Q: What does PET-OMAD-S+D3(BJ) (machine-learned potential) give for 6H-SiC (P63mc) (+2.4% biaxial strain in the (11-20) plane, other dimensions held)?
A: The energy difference ΔE with respect to the unstrained lattice is 19.84 meV per atom and the average of the two in-plane principal stresses (tension taken as positive) is 12.45 GPa.

Measurements on unstrained ZnTe (zinc blende, F-43m) find a highest zone-centre phonon of 177 cm⁻¹ (single crystal, 300 K, off-resonance Raman).
Q: What does DFT-PBEsol give for zinc-blende ZnTe (+1.6% isotropic strain within the (001) plane) (remark: without LO-TO splitting)?
A: The highest Γ-point phonon frequency is 182 cm^-1.

Measurements on CaWO4 (I41/a) find a volume of 13.03 Å³/atom (diffraction).
Q: What does DFT-PBE give for scheelite CaWO<sub>4</sub>?
A: The atomic volume is 13 Å^3/atom.

Task: estimate the optB86b-vdW result for Cu<sub>3</sub>Ga<sub>2</sub> (R-3m, No. 166).
Answer: theoretical band gap 0.0 eV

Q: What does DFT-PBEsol give for Y<sub>3</sub>GaN<sub>4</sub> (P-4m2, No. 115) (in the unit cell of In<sub>3</sub>GaN<sub>4</sub>)?
A: The mean nearest-neighbor separation is 2.083 Å and the mean distance d<sub>avg</sub> of the 4 nearest atoms from the Y site is 2.167 Å.

Task: estimate the DFT-r2SCAN result for ordered Sn<sub>0.5</sub>Ge<sub>0.25</sub>Si<sub>0.25</sub> (P-4m2, No. 115) (+3.6% isotropic strain within the (001) plane).
Answer: energy difference ΔE with respect to the unstrained lattice 20.59 meV per atom and average of the two in-plane principal stresses (tension taken as positive) 3.216 GPa

In the lab, CdF2 (Fm-3m) shows an electron mass of 0.4 m_e.
Task: estimate the DFT-PBEsol result for fluorite CdF<sub>2</sub>.
Answer: CBM effective mass 0.37 m0

Q: What does DFT-PBEsol give for AgAu (P3m1)?
A: The phonon-induced electrical resistivity parallel to the basal plane at room temperature is 2.281 μΩ·cm, the phonon-limited resistivity along the c axis at room temperature is 3.481 μΩ·cm, the electron-phonon coupling strength λ is 0.168 and the electron MFP at room temperature is 36.28 nm.